We ran r2SCAN on rhombohedral ordered Cd0.5Hg0.5S0.25Se0.75 (space group R3m) and found that its lattice parameter a is 4.316 Å and its c-axis length is 42.25 Å.
We ran r2SCAN on ScZrRuAg (space group P4mm) and found that its lattice parameter a is 3.211 Å, its c-axis length is 7.201 Å, its ρ_calc is 7.717 g/cm3, its average distance from each atom to its closest neighbor is 2.827 Å and its closest atom–atom distance is 2.767 Å.
We ran r2SCAN on Zn substituting for Li (site 1 of 2) in Li2BeSiSe4 (space group I-4) (10% Zn) and found that its lattice parameter a is 5.742 Å, its c-axis length is 10.22 Å, its average distance from the impurity site to the 4 nearest atoms is 2.488 Å and its ΔV_atom/V_atom is 0.077 %.
When an Y_La center (site 1 of 2) in α-La2W2O9 (1 in every 4 substituted) is calculated with HSE06, the lattice parameter a is 6.950 Å, the lattice constant b is 7.276 Å, the c-axis length is 7.228 Å, the average distance from the impurity site to the 9 nearest atoms is 2.515 Å and the ΔV_atom/V_atom is -3.706 %.
When In substituting for Ge (next to 1 C) in SnGe4C (space group Cm) (12.5% In) is calculated with r2SCAN, the lattice parameter a is 13.21 Å, the lattice constant b is 3.694 Å, the c-axis length is 5.705 Å, the average distance from the impurity site to its closest neighbour is 2.197 Å and the ΔV_atom/V_atom is 3.031 %.
We ran r2SCAN on orthorhombic BaCu2Te2 (space group Pnma) and found that its lattice parameter a is 10.13 Å, its lattice constant b is 4.447 Å and its c-axis length is 11.48 Å. When it is measured, a = 10.124, b = 4.458, c = 11.464 Å (powder X-ray diffraction, on the paper's own axes).
We ran r2SCAN on a K_Ba center in monoclinic BaBiO3 (space group C2/m) (1 in every 6 substituted) and found that its lattice parameter a is 10.60 Å, its lattice constant b is 6.122 Å, its c-axis length is 6.152 Å, its average distance from the impurity site to the 5 nearest atoms is 2.944 Å and its ΔV_atom/V_atom is -1.766 %.
We ran r2SCAN on a Pd_Co center (11-fold site) in hexagonal CaCo6As4 (space group P-6m2) (1 in every 18 substituted) and found that its lattice parameter a is 6.792 Å, its c-axis length is 3.635 Å, its average distance from the impurity site to the 11 nearest atoms is 2.650 Å and its ΔV_atom/V_atom is 1.606 %.
We ran r2SCAN on ZrTi2C3 (space group I4/mmm) and found that its lattice parameter a is 3.174 Å, its c-axis length is 13.37 Å, its ρ_calc is 5.500 g/cm3, its average distance from each atom to its closest neighbor is 2.147 Å and its closest atom–atom distance is 2.099 Å.
We ran r²SCAN+D3(BJ) on ZrSn4S4Se6 (space group P3m1) and found that its lattice parameter a is 3.756 Å and its c-axis length is 30.50 Å.
When a Se_P center (next to 3 Fe and 6 Ti) in hexagonal TiFeP (space group P-62m) (1 in every 9 substituted) is calculated with r2SCAN, the lattice parameter a is 5.950 Å, the c-axis length is 3.571 Å, the average distance from the impurity site to the 9 nearest atoms is 2.508 Å and the ΔV_atom/V_atom is 1.126 %.
When SrMg4Zn (space group Pmma) is calculated with r2SCAN, the lattice parameter a is 8.761 Å, the lattice constant b is 4.446 Å and the c-axis length is 7.877 Å.